Within SCAN, a 2D slab of Sn$_{2}$SSe (uniaxial strain ε$_{xx}$ = -1.2%, x ∥ shortest lattice vector) (remark: doubtful) is found to have an electron affinity of 3.23 eV.
WGeSi (space group #8) (+1% [010] uniaxial strain) was studied in rSCAN, where its density of states within about 0.2 eV of the Fermi energy equals 0.104 states/eV per atom.
Within revPBE+D3(BJ), LiBSe2 (space group P3m1) is found to have a volume of 17.3 Å³/atom.
Within MS2, W$_{2}$CrO$_{9}$ (space group #123) (keeping the W$_{2}$MoO$_{9}$ lattice) is found to have a net magnetic moment μ of 0.00 μB per atom.
Within vdW-DF-cx, Sr$_{2}$TiSnO$_{6}$ (space group #123) (pressurized to 2.5 GPa) is found to have a volume of 12.6 Å³/atom.
Within DFT-PBEsol, IrPtAl$_{2}$ (space group #123) (under biaxial strain of +2% in the (001) plane) is found to have a density of states within about 0.2 eV of the Fermi energy of 0.273 states/eV per atom and a mean Fermi speed of 7.496 10⁵ m/s.
Within SCAN, ZrMoS$_{4}$ (space group #187) (remark: doubtful: it includes the strain energy of another functional's geometry) is found to have a formation energy per atom of -1.19 eV per atom.
HfZrTi2N4 (space group Pmmm) (+0.8% biaxial strain in the (010) plane) was studied in DFT-PBE, where its volume equals 11.0 Å³/atom.
Within MACE-MPA-0 (machine-learned potential), rock salt GeS is found to have a G$_{VRH}$ of 32.21 GPa, a polycrystalline Young's modulus (Hill) of 83.94 GPa, an elastic stiffness constant C$_{11}$ of 156.3 GPa, an elastic stiffness constant C$_{12}$ of 28.44 GPa, an elastic stiffness constant C$_{44}$ of 19.58 GPa and an isotropic Poisson ratio (VRH) of 0.303.
LuAgSSe (space group #109) was studied in DFT-PBE, where its formation energy per atom equals -1.18 eV per atom.
Si2N2O (space group Cmc21) (+1% biaxial strain in the (001) plane) was studied in DFT-PBE, where its hole effective mass (harmonic mean over directions) equals 2.083 m_0, its E$_{strained}$ − E$_{unstrained}$ equals 2.577 meV/atom and its mean biaxial stress (tension positive) equals 3.494 GPa.
TiPdPt$_{2}$Si$_{3}$Ge (space group #6) (-1.5% [001] uniaxial strain) was studied in DFT-PBEsol, where its density of states within about 0.2 eV of the Fermi energy equals 0.523 states/eV per atom, its E$_{strained}$ − E$_{unstrained}$ equals 1.491 meV/atom and its longitudinal stress in uniaxial tension (+) or compression (−) equals -2.000 GPa.
In experiments on unstrained AlSb (sphalerite, F-43m), the band gap is 1.6 eV (298 K). AlSb (under biaxial strain of -3.6% in the (001) plane) was studied in HSE06@PBE, where its theoretical bandgap equals 1.46 eV.
TiSi$_{3}$O$_{8}$ (space group #12) was studied in PBE0, where its theoretical bandgap equals 4.30 eV.
Within MACE-MPA-0 (machine-learned potential), V$_{2}$SiN$_{2}$S$_{2}$ (space group #187) (remark: without LO-TO splitting) is found to have a highest Γ-point phonon frequency of 639 cm^-1.
Within DFT-r2SCAN, alpha-quartz SiO$_{2}$ (remark: doubtful: it includes the strain energy of another functional's geometry) is found to have an energy difference ΔE with respect to the I4/mmm phase of -16.32 meV/atom.
Ru2FeSn (space group Fm-3m) was studied in DFT-PBEsol, where its formation energy per atom equals 0.02 eV per atom.
CsCl-type RuSi (space group #221) was studied in DFT-PBEsol, where its K$_{0}$ equals 279 GPa.
Hg2SeTe (space group R3m) was studied in PET-OMat-S (machine-learned potential), where its lowest zone-centre optic mode frequency (negative when imaginary) equals 22.97 cm^-1.
Within PET-OMAD-S (machine-learned potential), HfV$_{3}$N$_{4}$ (space group #221) is found to have a volume of 9.3 Å³/atom.
Experimentally, WS2 (R3m) has an optical gap of 2.07 eV (3R). Within HSE06@PBE, 3R-WS2 (space group R3m) is found to have a theoretical bandgap of 1.35 eV.
fluorite-type CoSi2 (space group Fm-3m) (+2.4% uniaxial strain along [111]) was studied in DFT-r2SCAN, where its density of states within about 0.2 eV of the Fermi energy equals 0.328 states/eV per atom, its mean Fermi speed equals 7.720 10⁵ m/s, its E$_{strained}$ − E$_{unstrained}$ equals 5.329 meV/atom and its longitudinal stress in uniaxial tension (+) or compression (−) equals 5.713 GPa.
When Cu3AsS4 (Pmn21) is measured, the volume is 18.37 Å³/atom (diffraction). Within DFT-r2SCAN, Cu$_{3}$AsS$_{4}$ (space group #215) is found to have a volume of 22.6 Å³/atom.
In$_{5}$AlP$_{6}$ (space group #6) (under biaxial strain of +0.5% in the (001) plane) was studied in DFT-PBE, where its volume equals 25.6 Å³/atom.
Within DFT-PBE, Hf$_{3}$Co$_{2}$Si$_{3}$ (space group #63) (under biaxial strain of +2% in the (001) plane) is found to have an a-axis length of 3.909 Å, a unit cell dimension b of 10.17 Å, a c of 12.65 Å, a mass density of 9.743 g/cm^3, an average nearest-neighbor distance ⟨d$_{NN}$⟩ of 2.475 Å and a d$_{min}$(Si–first shell) of 2.302 Å.
Within PET-MAD-S 1.6 (machine-learned potential), SrCaSi (space group #62) (under biaxial strain of -1% in the (001) plane) is found to have an E$_{strained}$ − E$_{unstrained}$ of 1.355 meV/atom and a mean biaxial stress (tension positive) of -0.728 GPa.
TiSiO4 (space group C2/m) (+3% uniaxial strain along [010], other dimensions held) was studied in DFT-r2SCAN, where its effective mass of electrons equals 1.37 m_0.
FeNiF$_{4}$ (space group #65) was studied in DFT-PBEsol, where its volume equals 11.5 Å³/atom.
Within DFT-PBE, Ga2SiO5 (space group Pnnm) (+0.5% biaxial strain in the (010) plane) is found to have an a-axis length of 8.144 Å, a unit cell dimension b of 8.203 Å, a c of 5.851 Å, a mass density of 4.206 g/cm^3, an average nearest-neighbor distance ⟨d$_{NN}$⟩ of 1.748 Å and a d$_{min}$(O–first shell) of 1.648 Å.
Within PET-MAD-S 1.6 (machine-learned potential), Ca$_{2}$AgIn (space group #38) is found to have a lowest zone-centre optic mode frequency (negative when imaginary) of 83.69 cm^-1.
Within DFT-r2SCAN, GeSi$_{2}$ (space group #44) (pressurized to 1 GPa) is found to have a volume of 20.7 Å³/atom.
Within DFT-PBE, La$_{2}$Y$_{2}$N$_{3}$F$_{3}$ (space group #6) (+1.6% [001] uniaxial strain) is found to have a maximum distance from F to its first-shell neighbors of 3.149 Å and a mean ε$_{trans}$ of -0.614 %.